Calculated properties

## MgCdSe2 (P3m1)
vdW-DF results
cell volume per atom: 29 Å3/atom

## AlBAs2 (#25)
PET-OMat-S+D3(BJ) (machine-learned potential) results
remark: doubtful: it relaxed to a cell whose proportions differ from the given one's by over 8%
cell volume per atom: 20 Å3/atom

## In4Ga3As7 (#160), R3m chemical order, 43% hetero-pairs
PET-OMAD-S+D3(BJ) (machine-learned potential) results
cell volume per atom: 25 Å3/atom

## double perovskite MgLa2ZrO6, uniaxially strained by -0.75% along [100]
MACE-MPA-0 (machine-learned potential) results
cell volume per atom: 14 Å3/atom

## tetragonal BiOCl (P4/nmm), +1% uniaxial strain along [001]
r²SCAN+D4 results
cell volume per atom: 19 Å3/atom
lab value: unstrained BiOCl (P4/nmm): volume 18.49 Å³/atom (293 K, diffraction)

## KYHf2Te6 (#38)
MACE-MPA-0 (machine-learned potential) results
cell volume per atom: 37 Å3/atom

## MgZnO2 (#156), -3.6% isotropic strain within the (0001) plane
AM05 results
cell volume per atom: 11 Å3/atom

## WTi3O8 (#8), -0.8% isotropic strain within the (001) plane
MACE-MPA-0 (machine-learned potential) results
cell volume per atom: 12 Å3/atom